DFT results

Within rev-vdW-DF2, Ag2NbS8P2 in Pnma is found to have a ΔHf of -0.41 eV atom⁻¹. spinel ZnCr2S4 in Fd-3m was studied in vdW-DF3-opt2, where its cell length a equals 9.932 angstrom. Experimentally, ZnCr2S4 (Fd-3m) has a = 9.98 Å (spinel). Within PBEsol+U, CuBaB2O5 in C2 (remark: on the crystal relaxed again in that, with a U of 7 eV on Cu) is found to have an electronic part of the relative permittivity (εel) of 3.47. PbAg7P3S12 in P21/c was studied in B3LYP (remark: it relaxed far from the starting structure), where its calculated Eg^dir equals 3.08 eV. CdCl2-type nickelous chloride (structure optimized with r2SCAN+rVV10+U) was studied in r2SCAN+U+rVV10 with independent particles and r2SCAN+U+rVV10's gap, at 589 nm, where its refractive index n equals 2.08 and its optical birefringence equals 0.0938. zircon-type yttrium chromate(V) was studied in revPBE+D3 (remark: D3 may have made this false), where its calculated band gap equals 0.00 eV. Within revPBE+D3, C15 ZrZn2 in Fd-3m is found to have a vL of 5.35 km s⁻¹, a transverse speed of sound of 3.13 km s⁻¹ and a Debye temp. of 412 K. Experiment gives it a Debye temperature of 340 K (single crystal, calorimetric, T^3 term of the specific heat below 7 K). C14 ScMn2 in P63/mmc was studied in DFT-LDA, where its cell length a equals 4.774 angstrom and its cell parameter along the c axis equals 7.853 angstrom. As measured, it has a = 5.03, c = 8.19 Å (MgZn2 type (C14)). Within optB86b-vdW, B1 muriate of potash is found to have a second-order elastic constant C33 of 49.2 GPa, a second-order elastic constant C44 of 6.0 GPa and a second-order elastic constant C66 of 6.0 GPa. In experiments on KCl (Fm-3m), the C44 is 6.42 GPa (sylvite, single crystal, bending and torsion). Within revPBE, Ba2BiInS5 in Cmc21 is found to have a volume of 29.1 Å^3/atom. Experiment gives it a volume of 27.36 Å³/atom (293 K, diffraction). Within HSE06+D3, B2 ScPt in Pm-3m is found to have a volume of 16.9 Å^3/atom. Experimentally, it has a volume of 17.45 Å³/atom (diffraction). Pb7O7BBr3 in C2/c was studied in r²SCAN, where its cell length a equals 16.476 angstrom, its b lattice parameter equals 8.943 angstrom, its cell parameter along the c axis equals 21.545 angstrom and its β angle equals 98.27 °. Al3Pd2Sm in P6/mmm was studied in revPBE+D3, where its ΔHf equals -0.81 eV atom⁻¹. α-zirconium was studied in PBE0, where its cell length a equals 3.255 angstrom and its cell parameter along the c axis equals 5.133 angstrom. Measurements on it find a = 3.232, c = 5.148 Å (α). Sn2Na3ClF6 in R-3c was studied in HSE06+D3, where its ΔHf equals -2.50 eV atom⁻¹. Within AM05, CoPt3 in Pm-3m is found to have a cell length a of 3.823 angstrom. Experimentally, CoPt3 (Pm-3m) has a = 3.831 Å (ordered Cu3Au type). Within r2SCAN+rVV10, B2 AlPd in Pm-3m is found to have a ΔHf of -0.89 eV atom⁻¹. Experimentally, AlPd (phase not stated) has a formation enthalpy of -180 kJ/mol. antifluorite sodium monosulfide in Fm-3m was studied in LAK, where its ΔHf equals -1.31 eV atom⁻¹. In experiments on it, the formation enthalpy is -372 kJ/mol (cubic, 298 K). wolframite indium orthoniobate was studied in revPBE, where its volume equals 12.7 Å^3/atom. As measured, it has a volume of 11.96 Å³/atom (diffraction). Within GGA-PBEsol, YAG (yttrium aluminium garnet) is found to have an electronic part of the relative permittivity (εel) of 3.67. Experimentally, it has an electronic permittivity of 3.5 (garnet). Within AM05, tetragonal ferrous telluride is found to have a calculated band gap of 0.00 eV. Within PBEsol+U, perovskite rubidium cobalt trifluoride (at the r2SCAN geometry) (remark: on the structure from r²SCAN, of the electrons alone, at long wavelengths) is found to have a refractive index n of 1.64 and an optical birefringence of 0.000. Measurements on it find a refractive index of 1.504 (powder, at 589 nm, grain immersion). 1T-titanium(IV) selenide in P-3m1 was studied in B3LYP (remark: it relaxed far from the starting structure; from a calculation that gave no moduli), where its second-order elastic constant C11 equals 79.4 GPa, its second-order elastic constant C12 equals 15.8 GPa, its second-order elastic constant C13 equals 0.0 GPa, its second-order elastic constant C33 equals 0.2 GPa, its second-order elastic constant C44 equals 0.0 GPa and its second-order elastic constant C66 equals 31.8 GPa. In experiments on it, the C11 is 120 GPa, the C12 is 42 GPa (trigonal, single crystal, inelastic neutron scattering), the C33 is 39 GPa (trigonal, single crystal, inelastic neutron scattering), the C44 is 14.3 GPa (trigonal, single crystal, inelastic neutron scattering) and the C66 is 39 GPa (trigonal, single crystal, inelastic neutron scattering). Ga3Pr3Ge2O10S3 in P-62c (at the r2SCAN geometry) was studied in CAM-B3LYP (remark: 4f levels left out), where its calculated band gap equals 7.54 eV. Within r2SCAN+D4, Reuss's bound, as under hydrostatic pressure, orthorhombic indium orthovanadate is found to have a bulk modulus B of 81 GPa. As measured, it has a bulk modulus of 69 GPa (CrVO4-type). Within DFT-LDA, Pb4FeSb6S14 in P21/c (remark: of the electrons alone, at long wavelengths) is found to have a refractive index n of 4.69 and an optical birefringence of 0.944. CdCl2-type iron dichloride was studied in MACE-MPA-0 (a learned potential that was trained on PBE), at its own relaxed structure and not DFT's, where its volume equals 23.8 Å^3/atom. As measured, FeCl2 (R-3m) has a volume of 21.91 Å³/atom (diffraction). orpiment (arsenious sulfide) was studied in r²SCAN, where its ΔHf equals -0.17 eV atom⁻¹. Measurements on it find a formation enthalpy of -85.8 kJ/mol (α, orpiment, 298.15 K). Within GGA-PBE, AlTi4N3 in P63/mmc is found to have a rigidity modulus μ of the isotropic aggregate of 151 GPa, an E (polycrystalline average) of 361 GPa, a Poisson's ratio (polycrystalline average) of 0.197, a second-order elastic constant C11 of 405 GPa, a second-order elastic constant C12 of 101 GPa and a second-order elastic constant C13 of 102 GPa. When AlTi4N3 (P63/mmc) is measured, the shear modulus is 127 GPa, the Young's modulus is 310 GPa (polycrystal, less than 1 vol% TiN) and the Poisson's ratio is 0.22. Within B3LYP, CdO in Fm-3m is found to have an electronic part of the relative permittivity (εel) of 5.36. Measurements on it find an electronic permittivity of 5.4. Sn3Sc5 in P63/mcm was studied in DFT-LDA, where its cell length a equals 8.260 angstrom and its cell parameter along the c axis equals 5.938 angstrom. Measurements on it find a = 8.35, c = 6.055 Å (diffraction). Within LAK, Cs2AgBiCl6 double perovskite in Fm-3m is found to have a volume of 32.5 Å^3/atom. In experiments on it, the volume is 31.43 Å³/atom (293 K, diffraction).